We ran DFT (PBE) on fluorite-type CrH2 (remark: not the ground state) and found that its lowest ω_opt(Γ) (< 0 if imaginary) is 1110 cm⁻¹.
When L12 TiNi3 is calculated with DFT (PBEsol), the avg. Fermi velocity v_F is 2.487 10⁵ m/s, the shear modulus (VRH average) is 106.8 GPa, the aggregate Young's modulus Y (VRH) is 274.7 GPa, the stiffness matrix element C11 is 318.2 GPa, the stiffness matrix element C12 is 161.2 GPa and the stiffness matrix element C44 is 131.3 GPa.
When Mo1 N2 W1 [Pmm2, orthorhombic] (sheared by +6.75% between the [010] and [100] axes) is calculated with rev-vdW-DF2, the density of states N(E) averaged over approximately E_F ± 0.2 eV is 0.553 states/eV per atom, the avg. Fermi velocity v_F is 5.025 10⁵ m/s, the strain energy is 17.75 meV/atom and the tangential stress is 7.966 GPa.
When Al3 As5 Ga3 P1 [P3m1, trigonal] is calculated with PET-OMat-S (machine-learned potential), the atomic volume is 23 Å3/atom.
When Nb1 O5 V1 [Cm, monoclinic] is calculated with DFT (PBEsol), the harmonic average of the effective mass of holes over crystal directions is 2.049 m0.
We ran DFT (PBE) on Ca1 O3 Ti1 [R3m, rhombohedral] and found that its atomic volume is 12 Å3/atom. In the lab, Ca1 O3 Ti1 (Pnma) shows a volume of 11.17 Å³/atom (298 K, diffraction).
We ran HSE06@PBE on Zn2SnO4 [Pbam] (+1% biaxial strain in the (001) plane) and found that its calculated band gap E_g is 2.9 eV.
We ran PET-OMat-S (machine-learned potential) on Cd2 Mg2 Ni1 Zn1 [F222, orthorhombic] and found that its formation energy per atom is -0.1 eV per atom.
We ran DFT (PBE) on Al1 Ga1 O6 Sc2 [R3, rhombohedral] and found that its formation energy per atom is -3.0 eV per atom.
When Ba1 Ca1 O6 Sb1 Y1 [F-43m, cubic] is calculated with MACE-MPA-0 (machine-learned potential), the formation energy per atom is -2.7 eV per atom.
We ran DFT (PBEsol) on Al1 Ga3 O6 [R32, rhombohedral] (R32-ordered, unlike-pair fraction 50%) and found that its total-energy difference E − E(ordered R3) is 5.254 meV/atom.
We ran r2SCAN meta-GGA on Ge2 Hf1 [Cmcm, orthorhombic] and found that its unit-cell parameter a is 3.783 Å, its length of lattice vector b is 15.00 Å, its unit-cell edge length c is 3.746 Å, its ρ is 10.12 g/cc, its mean nearest-neighbor separation is 2.666 Å and its shortest Ge–neighbor distance in the first coordination shell is 2.582 Å. In the lab, it shows a = 3.815, b = 15.004, c = 3.78 Å (diffraction, on the paper's own axes).
We ran DFT (PBE) on SbFeO3 [R3m] and found that its harmonic average of the effective mass of holes over crystal directions is 1.632 m0, its highest zone-center phonon frequency of the computed cell is 634.2 cm⁻¹ and its maximum spin magnetic moment on a single atom is 3.736 Bohr magnetons.
We ran DFT (PBE) on Au1 Ga1 O2 [P63/mmc, hexagonal] (using the AgGaO2 cell parameters) and found that its mean nearest-neighbor separation is 2.049 Å and its average Au-site bond length (2 nearest neighbors) is 2.118 Å.
We ran DFT (PBEsol) on Gd2 Ge1 Si1 [Amm2, orthorhombic] (+1.6% equibiaxial strain in (001), other strain components zero) and found that its magnetic moment per atom is 3.6 μB per atom.
We ran PBEsol+D3 on Mg1 O3 Zn2 [Cmc21, orthorhombic] (Cmc21-ordered, unlike-pair fraction 33%) and found that its calculated band gap E_g is 1.3 eV. Experiment gives Mg1 O3 Zn2 (alloy, P63mc) a band gap of 3.99 eV (film, optical transmission).
When Ge3 N8 Si2 Sn1 [Pm, monoclinic] (sheared by +3% between the [001] and [010] axes) is calculated with MACE-MPA-0 (machine-learned potential), the strain energy is 1.842 meV/atom and the tangential stress is 1.547 GPa.
When Ba1 Ga1 La1 O4 [I4mm, tetragonal] (+1.5% axial strain in the [001] direction) is calculated with DFT (PBE) (remark: doubtful), the σ (uniaxial, tension positive) is -0.058 GPa.
We ran HSE06 hybrid DFT on 4H-SiC [P63mc] (+3% uniaxial strain along [0001]) and found that its calculated band gap E_g is 3.0 eV. When unstrained SiC (4H, P63mc) is measured, the band gap is 3.26 eV (below 5 K).
We ran PBE+D3(BJ) on chalcopyrite ZnGeAs2 [I-42d] and found that its calculated band gap E_g is 0.2 eV. Experimentally, it has a band gap of 1.15 eV (chalcopyrite, 300 K).
We ran r2SCAN+rVV10 on CuPt-ordered InGaAs2 [R3m] and found that its bulk modulus B_0 is 65 GPa.
When Au1 Li3 [Fm-3m, cubic] is calculated with DFT (PBEsol), the lowest ω_opt(Γ) (< 0 if imaginary) is 176.8 cm⁻¹.
When Br6 Cs2 In1 Tl1 [Fm-3m, cubic] (under 1.5 GPa) is calculated with DFT (PBE), the atomic volume is 38 Å3/atom.
When Ca2 Ga1 O6 Ta1 [I4/m, tetragonal] is calculated with LAK (remark: doubtful: it includes the strain energy of another functional's geometry), the formation energy per atom is -3.1 eV per atom.
When Ba1 I2 In1 P1 [P-6m2, hexagonal] (under 6 GPa) is calculated with rVV10, the atomic volume is 35 Å3/atom.
We ran DFT (PBE) on fcc Au and found that its atomic volume is 18 Å3/atom. Experimentally, it has a volume of 16.96 Å³/atom (diffraction).
We ran DFT (PBE) on Mn1 Te1 [R-3m, rhombohedral] and found that its density of states N(E) averaged over approximately E_F ± 0.4 eV is 0.244 states/eV per atom and its maximum spin magnetic moment on a single atom is 3.942 Bohr magnetons. Experiment gives Mn1 Te1 (NiAs type, P63/mmc) an ordered moment of 5 μB (for Mn).
When O3 Sc2 [R-3c, rhombohedral] is calculated with rigid-ion Morse (force field), the atomic volume is 12 Å3/atom. Experimentally, O3 Sc2 (Ia-3) has a volume of 11.96 Å³/atom (diffraction).
We ran DFT-LDA on Ge1 Si3 Ta1 Ti3 [Pm, monoclinic] and found that its atomic volume is 15 Å3/atom.
We ran DFT (PBEsol) on Cu3 In2 O6 Y1 [C2/m, monoclinic] and found that its atomic volume is 14 Å3/atom.
When Co1 Fe1 Pd1 [P3m1, trigonal] is calculated with RPBE, the density of states N(E) averaged over approximately E_F ± 0.2 eV is 1.168 states/eV per atom, the avg. Fermi velocity v_F is 2.434 10⁵ m/s, the electron spin polarization in an energy window around E_F is -74.25 % and the maximum spin magnetic moment on a single atom is 2.762 Bohr magnetons.
We ran PET-OMAD-S (machine-learned potential) on Zr2CN [R-3m] (-1.5% uniaxial strain along [11-20]) and found that its strain energy is 3.044 meV/atom and its σ (uniaxial, tension positive) is -5.367 GPa.